DFT results

crystal & symmetry & system & lab value & functional & remark & result \\
\hline
orthorhombic Pb3O2Se & No. 63 & - & - & r2SCAN+rVV10 & - & mass density 8.58 g cm⁻³; energy above the lowest-energy combination of other phases 62 meV per atom; atomisation energy per atom 3.96 eV atom⁻¹ \\
delafossite CuAlO2 & No. 166 & - & - & Boltzmann equation in r2SCAN & - & fraction of the phonon thermal conductivity carried by interband tunneling at 300 K (r2SCAN BTE) 0.24 %; r2SCAN average phonon linewidth-to-frequency ratio at 300 K 1.8 % \\
rhombohedral Tm2Zn17 & No. 166 & (12-32) slab & - & r²SCAN & - & specific surface energy 1.3 J m-2 \\
orthorhombic SrZnGe2 & No. 63 & - & - & anisotropic Eliashberg theory in r2SCAN & - & anisotropic Eliashberg Tc (r2SCAN, with any spin-orbit correction) 2.0 K \\
HfS3 & P21/m & - & - & HSE06, on the structure from r2SCAN+rVV10 & - & HSE06 electronic dielectric constant 6.36 \\
monoclinic Sc4GaTe3 & No. 13 & - & - & r2SCAN+rVV10, from the optical spectrum & - & Drude plasma frequency 2.87 eV \\
TiVSnC & P-3m1 & - & - & r2SCAN+rVV10 & - & ΔHf -0.6 eV atom⁻¹ \\
rhombohedral HfZr2Co9 & No. 166 & - & - & r2SCAN+DMFT at 600 K with a fixed double counting, paramagnetic, with an assumed rate for phonons & with mostly assumed scattering & DMFT resistivity at 600 K 80 μΩ·cm \\
rhombohedral HgGa4As4S & No. 160 & - & - & HSE & - & computed E_gap 1.2 eV \\
tetragonal Sn4S5 & No. 87 & (112) slab & - & r2SCAN+rVV10 & - & specific surface energy 0.3 J m-2 \\
SmMnSi2 & Cmcm & (131) surface & - & r²SCAN & - & specific surface energy 1.3 J m-2 \\
trigonal SrGeTeO6 & No. 149 & compare: elements & volume = 13.34 Å³/atom (diffraction) & DFT-LDA & - & V0 (LDA) 13.06 Å^3/atom; E_f (LDA) -2.126 eV atom⁻¹ \\